{"formula": "Rb2Na2HfS4", "sg": "C222", "xc": "HISS+SOC", "computed band gap E_g [eV]": 4.14}
{"formula": "Rb2ZrCl6", "sg": "P-3m1", "xc": "GW (G0W0 from HSE06)", "computed band gap E_g [eV]": 6.64}
{"formula": "ordered Ga0.4Sc0.4Al0.2N", "sg": "R3m", "case": "at a pressure of 3 GPa", "xc": "GW (G0W0 from HSE06)", "computed band gap E_g [eV]": 1.96}
{"formula": "4H-SiC", "case": "(10-10) in-plane biaxial strain of -1.5%", "experimental value": "unstrained SiC (4H, P63mc): band gap = 3.26 eV (below 5 K)", "xc": "MN12-SX", "computed band gap E_g [eV]": 3.22}
{"formula": "MgCd2S2Se", "sg": "I-4m2", "case": "+1.6% biaxial strain in the (001) plane", "xc": "r2SCAN+rVV10", "computed band gap E_g [eV]": 1.84}
{"formula": "HfTiSe2Te2", "sg": "P3m1", "case": "-1% biaxial strain in the (0001) plane", "xc": "DFT-HSE06", "computed band gap E_g [eV]": 0.00}
{"formula": "ordered Ba0.5Ca0.5FBr", "sg": "P4mm", "case": "in the BaSrF2Br2 lattice", "xc": "DD-r2SCANH", "computed band gap E_g [eV]": 7.24}
{"formula": "Pd3Cu2AuIn6", "sg": "R-3", "xc": "DFT-PBEsol", "computed band gap E_g [eV]": 0.00}
{"formula": "BaAg2S2", "sg": "I4/mmm", "xc": "PBE0", "computed band gap E_g [eV]": 2.64}
{"formula": "BiTeF", "sg": "P3m1", "case": "under uniaxial strain of +0.8% in the [11-20] direction", "xc": "r2SCAN+D3(BJ)-ATM+SOC", "computed band gap E_g [eV]": 0.48}
{"formula": "CsKAsH", "sg": "P3m1", "xc": "PBEsol+SOC", "computed band gap E_g [eV]": 0.61}
{"formula": "TiZrSn2As2", "sg": "P4mm", "xc": "DFT-PBEsol", "computed band gap E_g [eV]": 0.00}
{"formula": "rock-salt InAs", "sg": "Fm-3m", "case": "-1% biaxial strain in the (001) plane", "experimental value": "unstrained InAs (zincblende, F-43m): band gap = 0.36 eV (298 K)", "xc": "DFT-HSE06", "computed band gap E_g [eV]": 0.00}
{"formula": "MgBeGe2As4", "sg": "I-4", "case": "in the MgBeGe2P4 lattice", "xc": "SCAN0", "computed band gap E_g [eV]": 2.27}
{"formula": "Ba3SeO6", "sg": "R-3", "xc": "r2SCAN0", "computed band gap E_g [eV]": 5.70}
{"formula": "Ti3AuAl2", "sg": "P4/mmm", "xc": "DFT-HSE06", "computed band gap E_g [eV]": 0.00}
{"formula": "In2Al4N3P3", "sg": "P3m1", "xc": "DFT (LDA)", "computed band gap E_g [eV]": 0.00}
{"formula": "orthorhombic LaScO3", "case": "(001) in-plane biaxial strain of +1.6%", "experimental value": "unstrained LaScO3 (Pnma): band gap = 6.0 eV (onset of optical conductivity)", "xc": "evGW0@PBEsol", "computed band gap E_g [eV]": 7.04}
{"formula": "4H-ZnS", "case": "shear strain of +4.5% between the [1-100] and [11-20] directions", "experimental value": "unstrained ZnS (4H, P63mc): band gap = 3.85 eV", "xc": "DFT-PBEsol", "computed band gap E_g [eV]": 2.01}
{"formula": "B1 ZnO", "experimental value": "ZnO (P63mc): band gap = 3.4 eV", "xc": "HSE06@PBE", "computed band gap E_g [eV]": 2.72}
{"formula": "stishovite (SiO2)", "sg": "P42/mnm", "experimental value": "optical gap = 8.75 eV (single crystal, 290 K, optical absorption threshold)", "xc": "PBE0@PBE", "computed band gap E_g [eV]": 8.26}
{"formula": "AlSn3Cu2", "sg": "Fmm2", "case": "under uniaxial strain of -3.6% in the [010] direction", "xc": "DFT-HSE06", "computed band gap E_g [eV]": 0.00}
{"formula": "ZrNbP", "sg": "I4/mmm", "xc": "TM", "computed band gap E_g [eV]": 0.00}
{"formula": "NiCuIn4", "sg": "P4/mmm", "case": "at a pressure of 3 GPa", "xc": "r2SCAN+SOC", "computed band gap E_g [eV]": 0.00}
{"formula": "InAlSe2", "sg": "Cc", "xc": "DFT-HSE06", "computed band gap E_g [eV]": 1.13}
{"formula": "RuRh4Ga5", "sg": "P4/mmm", "xc": "DFT-PBEsol", "computed band gap E_g [eV]": 0.00}
{"formula": "AgInSTe", "sg": "I2_12_12_1", "xc": "DFT-HSE06", "computed band gap E_g [eV]": 1.15}
{"formula": "Ti6TaMoGe4", "sg": "C2/m", "xc": "LAK", "computed band gap E_g [eV]": 0.00}
{"formula": "Mg2SeTe", "sg": "P4/mmm", "xc": "MS2", "computed band gap E_g [eV]": 1.09}
{"formula": "LaAuGa6", "sg": "P4/mmm", "case": "at a pressure of 20 GPa", "xc": "HSE12s", "computed band gap E_g [eV]": 0.00}
{"formula": "half-Heusler ScPtSb", "xc": "sX-LDA", "computed band gap E_g [eV]": 0.43}
{"formula": "TiPtS4", "sg": "P-3m1", "case": "on the lattice of TiPtSe4", "xc": "HSE06+D3(BJ)", "computed band gap E_g [eV]": 0.87}